formula	space group	case	functional	calculated band gap [eV]	measured
MoWAu10	C2/m	-	HISS	0.00	-
ZrSi2N4	R3m	fixed ZrGe2N4 cell	DFT-HSE06	2.84	-
RbInMo2O8	P-3m1	-	DD-RSH-CAM	8.31	-
Sn3S2Se4	P-3m1	-	HSE06+D3(BJ)	1.29	-
CuAlC4N4	P-43m	-	PBEsol+DMFT	5.26	-
MgCdZnSe3	Imm2	-	DFT-r2SCAN	1.85	-
MgWO4	C2/c	-	DFT-HSE06	5.32	MgWO4 (P2/c): optical gap 4.17 eV (at an unstated temperature, by ultraviolet–visible spectroscopy, on a sample made by solid-state reaction)
MgScIrRh	F-43m	-	DFT-PBEsol	0.00	-
ZnS2	Pa-3	-	DFT-HSE06	2.53	band gap 2.7 eV
Hf2Nb2CN	Cmmm	on the lattice of Hf2Zr2CN	DFT-HSE06	0.00	-
CaCd2Zn2Te5	R3m	under uniaxial strain of +1.5% in the [0001] direction	DFT-HSE06	1.53	-
BeZn4S4Te	R3m	-2.4% uniaxial strain along [11-20]	DFT-HSE06	0.94	-